compound; space group; case; functional; remark; result
rhombohedral Ca3PbFe12Ti16O48; R3; -; r2SCAN+U; -; "ρ 5.00 g/cc; E_hull (compound itself excluded from the hull) 32 meV atom⁻¹"
trigonal KGd(CO3)2; P3m1; -; PBEsol ΔSCF, scaled to measurement; in a strongly distorted host; estimated energy of the first Ce³⁺ 4f–5d absorption band 3.72 eV
orthorhombic NdRhGe; Pnma; -; DFT (r2SCAN); 4f moments left out; net spin moment 0.00 Bohr magnetons per atom
orthorhombic Cu6InGe; Pmm2; -; DFT (r2SCAN); -; average volume per atom 13.1 Å³/atom
orthorhombic Mn3Co3Ga2; Pmmm; -; DFT (r2SCAN); -; "ρ 7.82 g/cc; E_hull (compound itself excluded from the hull) 41 meV atom⁻¹; E_coh 3.90 eV atom⁻¹; N(EF) 0.53 per eV per atom"
cubic ZrRu3C; Pm-3m; -; DFT (r2SCAN); -; K0 277 GPa
tetragonal TlAg3Cu4Al8Te16; I-4; -; G0W0 with spin-orbit coupling; -; calculated electronic band gap 0.95 eV
Bi3Sb; R3m; (10-14) surface; rev-vdW-DF2; -; surface energy γ 0.40 J/m2